First-principles data

crystal  space group  system  experiment  functional  remark  result
Bi2 O6 Ru1 V1  P4/mmm, #123  at a pressure of 12 GPa  -  DFT-PBEsol  -  density of states within about 0.2 eV of the Fermi level 0.606 states/eV per atom; spin polarisation near the Fermi level 50.03 %; largest spin moment on one atom 0.925 μB
β-In<sub>2</sub>Se<sub>3</sub>  -  (0001) plane strained biaxially by +1.5%  -  optB88-vdW  doubtful  density of states within about 0.2 eV of the Fermi level 0.118 states/eV per atom
NaTl-type LiIn  -  -  -  DFT-PBEsol  -  density of states within about 0.2 eV of the Fermi level 0.218 states/eV per atom; mean Fermi velocity 5.773 10⁵ m/s
Au2 P2 Pb1  Cmcm, #63  (010) plane strained biaxially by +0.75%  -  DFT-PBE  -  density of states within about 0.2 eV of the Fermi level 0.345 states/eV per atom; energy relative to the unstrained cell 1.296 meV/atom; mean in-plane stress, positive in tension 1.208 GPa
In2Al2O3S3  R3  at 10 GPa  -  RPBE  -  density of states within about 0.2 eV of the Fermi level 0.157 states/eV per atom
Ag1 Ti1  Pm-3m, #221  -  -  PW91  -  density of states within about 0.2 eV of the Fermi level 0.906 states/eV per atom; mean Fermi velocity 3.029 10⁵ m/s; spin polarisation near the Fermi level 8.60 %; largest spin moment on one atom 0.713 μB
rock-salt GeC  Fm-3m  +1.5% biaxial strain in the (001) plane  -  WC  -  density of states within about 0.2 eV of the Fermi level 0.440 states/eV per atom; mean Fermi velocity 6.921 10⁵ m/s
TiMoSSe3  P3m1  on the lattice of WMoSSe3  -  DFT (LDA)  doubtful  density of states within about 0.2 eV of the Fermi level 0.297 states/eV per atom
ordered W<sub>0.5</sub>Mo<sub>0.5</sub>N  Pmc2<sub>1</sub>, #26  (010) plane strained biaxially by -2.4%  -  WC  -  density of states within about 0.2 eV of the Fermi level 0.420 states/eV per atom; energy relative to the unstrained cell 27.23 meV/atom; mean in-plane stress, positive in tension -18.41 GPa
C3 Hf1 Nb1 W1  P3m1, #156  in the unit cell of TaNbWC<sub>3</sub>  -  SCAN  -  density of states within about 0.2 eV of the Fermi level 0.327 states/eV per atom
Au1 Cd1 Pd1 Pt1  P2/m, #10  (001) plane strained biaxially by -1.5%  -  DFT-PBEsol  -  density of states within about 0.2 eV of the Fermi level 0.476 states/eV per atom; mean Fermi velocity 6.040 10⁵ m/s; energy relative to the unstrained cell 7.367 meV/atom; mean in-plane stress, positive in tension -4.878 GPa
Au1 In1 S1 Se1  P3m1, #156  -  -  PBE+D3(BJ)  -  density of states within about 0.2 eV of the Fermi level 0.159 states/eV per atom; mean Fermi velocity 3.028 10⁵ m/s
Cr2 Mo1 N4 Ta1  Pmm2, #25  -  -  DFT-r2SCAN  -  density of states within about 0.2 eV of the Fermi level 0.473 states/eV per atom
Co2 O1 S1  P-6m2, #187  at a pressure of 2.5 GPa  -  DFT-PBE  doubtful  density of states within about 0.2 eV of the Fermi level 0.610 states/eV per atom
ordered SnCdSe<sub>0.5</sub>Te<sub>1.5</sub>  Pm, #6  in the unit cell of Sn<sub>2</sub>Ge<sub>2</sub>SeTe<sub>3</sub>  -  rev-vdW-DF2  -  density of states within about 0.2 eV of the Fermi level 0.226 states/eV per atom
S1 Se1 Sn2 Te4 Zr1  -  isolated sheet  -  revPBE  -  density of states within about 0.2 eV of the Fermi level 0.249 states/eV per atom
cubic MoC  Fm-3m  at 3 GPa  -  DFT-PBEsol  -  density of states within about 0.2 eV of the Fermi level 0.614 states/eV per atom; mean Fermi velocity 5.997 10⁵ m/s; shear modulus (Hill average) 175.1 GPa; Young's modulus (Hill average) 453.9 GPa; elastic constant C11 757.3 GPa; elastic constant C12 178.5 GPa
MnCoNi6  P4/mmm  -1.5% uniaxial strain along [001]  -  WC  -  density of states within about 0.2 eV of the Fermi level 1.147 states/eV per atom; spin polarisation near the Fermi level -66.15 %; largest spin moment on one atom 3.272 μB
Al1 C2 Ta1  P4/mmm, #123  -  -  r²SCAN+rVV10  -  density of states within about 0.2 eV of the Fermi level 0.190 states/eV per atom; mean Fermi velocity 5.229 10⁵ m/s
β-Bi<sub>2</sub>Pd  -  -  -  DFT-PBE  -  density of states within about 0.2 eV of the Fermi level 0.440 states/eV per atom
Au  Fm-3m  -  -  PBE+SOC  -  density of states within about 0.2 eV of the Fermi level 0.295 states/eV per atom; mean Fermi velocity 13.03 10⁵ m/s
ordered Zr<sub>0.5</sub>Ti<sub>0.5</sub>N  P4/mmm, #123  -  -  DFT-PBE  -  density of states within about 0.2 eV of the Fermi level 0.435 states/eV per atom; mean Fermi velocity 6.998 10⁵ m/s; energy relative to the C2/m structure 23.47 meV/atom
CdAlS2F  P4/mmm  on the lattice of PbAlS2F  -  revPBE  -  density of states within about 0.2 eV of the Fermi level 0.165 states/eV per atom
Mn3 O4 Zn1  R-3m, #166  -  -  PW91  -  density of states within about 0.2 eV of the Fermi level 0.419 states/eV per atom; spin polarisation near the Fermi level 56.72 %; largest spin moment on one atom 4.153 μB
Zr3W3Zn4  Amm2  -  -  DFT-PBE  -  density of states within about 0.2 eV of the Fermi level 0.997 states/eV per atom
Ge2 Ni3 Pt1 Si2  Pm, #6  (001) plane strained biaxially by -0.75%  -  DFT (LDA)  -  density of states within about 0.2 eV of the Fermi level 0.319 states/eV per atom
β-MnO2  P42/mnm  -  ordered moment 2.34 μB (for Mn)  DFT (LDA)  -  density of states within about 0.2 eV of the Fermi level 0.257 states/eV per atom; largest spin moment on one atom 2.523 μB
HfTa4C5  C2/m  -  -  MS2  -  density of states within about 0.2 eV of the Fermi level 0.259 states/eV per atom
Gd2 Ge2 Mg1  P4/mbm, #127  -  -  LDA (VWN)  -  density of states within about 0.2 eV of the Fermi level 0.359 states/eV per atom; spin polarisation near the Fermi level -8.44 %; largest spin moment on one atom 6.961 μB
Hf2NbN3  P-3m1  +1.5% uniaxial strain along [0001]  -  DFT-PBE  -  density of states within about 0.2 eV of the Fermi level 0.324 states/eV per atom; uniaxial stress, positive in tension 4.705 GPa
C4 Si1 Ta3  P-43m, #215  uniaxial strain ∥ [001]: +3%  -  DFT-PBE  -  density of states within about 0.2 eV of the Fermi level 0.575 states/eV per atom; energy relative to the unstrained cell 5.649 meV/atom; uniaxial stress, positive in tension 4.905 GPa
C3 Ge4 Si1  Pmm2, #25  -  -  DFT-PBE  -  density of states within about 0.2 eV of the Fermi level 0.147 states/eV per atom